Calculated properties

We ran r2SCAN on EuRu2P2 [I4/mmm, No. 139] and found that its formation enthalpy is -1.1 eV atom⁻¹.

When CaNb3O6 [Immm, No. 71] is calculated with PBEsol, the total magnetic moment per atom is 0.0 μ_B/atom.

We ran a fit to the RPA's screening (on r2SCAN's bands) on CaAg2GeS4 [Pmn21, No. 31] and found that its screening parameter is 1.24 Å⁻¹.

We ran r2SCAN on ordered Cs0.5Rb0.5At [I41/amd, No. 141] and found that its formation enthalpy is -1.6 eV atom⁻¹.

We ran r2SCAN+rVV10 on Cs2KBi [P63/mmc, No. 194] and found that its ρ_calc is 4.13 g/cm^3, its decomposition energy (negative if stable) is 11 meV per atom and its cohesive energy (E_coh) is 1.79 eV atom⁻¹.

When CaAl2Si2-type BaCd2As2 [P-3m1, No. 164] is calculated with r2SCAN+rVV10, the negative of the reaction energy for O2 uptake is 5.79 eV per molecule and the O2 uptake by weight in the first reaction step is 8.3 %.

We ran PBE on Li8B7 [P-6m2] and found that its total magnetic moment per atom is 0.0 μ_B/atom.

We ran r2SCAN+rVV10 on Cs6InAs3 [P21/m, No. 11] and found that its G-modulus is 10 GPa and its Young's modulus E is 25 GPa.

We ran r2SCAN on Mg2SiSe4 [I-42m, No. 121] and found that its r2SCAN electronic dielectric constant is 4.61.

When Cs3NbO2(O2)2 [P2] is calculated with r2SCAN, the ρ_calc is 4.38 g/cm^3 and the cohesive energy (E_coh) is 4.41 eV atom⁻¹.

When VCrReMn [P4/nmm, No. 129] is calculated with r2SCAN, the mean atomic volume is 13 A^3/atom.

When calcium fluoroberyllate (CaBeF4) [I41/a, No. 88] is calculated with DD-r2SCANH, the calculated energy band gap is 14.2 eV.

We ran r2SCAN+U on manganese tetrafluoride (MnF4) [I41/a, No. 88] and found that its calculated energy band gap is 2.6 eV.

We ran r2SCAN on MnPtBe4 [F-43m] and found that its mean atomic volume is 10 A^3/atom.

When Mn5O8 [C2/m] (double counting: fixed, kelvin: 600) is calculated with PBEsol+DMFT at 600 K with a fixed double counting, paramagnetic, the maximum single-axis long-lived local moment of the paramagnetic phase from DMFT is 4.8 μB and the largest single-axis instantaneous local moment from dynamical mean-field theory is 4.80 μB.

We ran r2SCAN+U on Na2RuVO6 [P1, No. 1] and found that its ρ_calc is 4.55 g/cm^3 and its decomposition energy (negative if stable) is 76 meV per atom.

We ran r2SCAN on TlPbP2Se6 [Pc, No. 7] and found that its total magnetic moment per atom is 0.0 μ_B/atom.

We ran r2SCAN on NdMg3Pt3In3 [P-6m2] and found that its formation enthalpy is -0.7 eV atom⁻¹.

We ran PBE on Tb2IrAl4Si2 [I4/mmm, No. 139] and found that its mean atomic volume is 19 A^3/atom.

When La3Cu3Bi4 [I-43d] is calculated with r2SCAN, the mean atomic volume is 26 A^3/atom.

When LiHfNS [R-3m] is calculated with r2SCAN, the mean atomic volume is 14 A^3/atom.

We ran r2SCAN+rVV10 on KBaAu2Sb2 [P-3m1, No. 164] and found that its compression modulus is 40 GPa.

When Zn2FeO4 [C2/c, No. 15] is calculated with r2SCAN+U, the mean atomic volume is 11 A^3/atom.

When Ca2CdSb2 [Pnma] is calculated with r2SCAN+rVV10, the ρ_calc is 4.95 g/cm^3, the decomposition energy (negative if stable) is -36 meV per atom and the cohesive energy (E_coh) is 3.23 eV atom⁻¹.

When CsAg3Se2 [C2/m, No. 12] is calculated with r2SCAN+rVV10, the ρ_calc is 6.65 g/cm^3, the decomposition energy (negative if stable) is -20 meV per atom and the cohesive energy (E_coh) is 3.15 eV atom⁻¹.

We ran r2SCAN on CuFeF6 [P42nm, No. 102] and found that its mean atomic volume is 12 A^3/atom.

We ran HSE06 on SnSi4Se2S4 [I-4m2, No. 119] and found that its calculated minimum vertical gap between the valence and conduction bands is 2.76 eV.

When half-Heusler LiGaSi is calculated with PBE, the compression modulus is 59 GPa.

As measured, URhAl (P-62m) has an ordered moment of 0.94 μB (ZrNiAl type, for U, polarized neutron diffraction) and a saturation moment per atom of 0.35 μB (single crystal, 2 K, SQUID magnetometry). When URhAl [P-62m, No. 189] is calculated with r2SCAN, the maximum atomic magnetic moment μ_max is 2.02 μB, the net magnetization is 0.00 T, the magnitude of the spin polarization at the Fermi level is 0.0 % and the energy of the lowest non-ferromagnetic order relative to the ferromagnetic state is -21 meV per magnetic atom.

We ran r2SCAN on Y3Co2Ge3 [Cmcm, No. 63] and found that its ρ_calc is 6.54 g/cm^3, its decomposition energy (negative if stable) is 11 meV per atom, its cohesive energy (E_coh) is 4.91 eV atom⁻¹ and its density of states at the Fermi energy is 0.32 per eV per atom.

When fergusonite ytterbium niobate is calculated with r2SCAN, the total magnetic moment per atom is 0.2 μ_B/atom.

Measurements on Cu2S (P21/c) find a band gap of 1.2 eV (indirect). We ran HSE06 on copper(I) sulfide (Cu2S) [C2/c, No. 15] and found that its calculated energy band gap is 0.8 eV.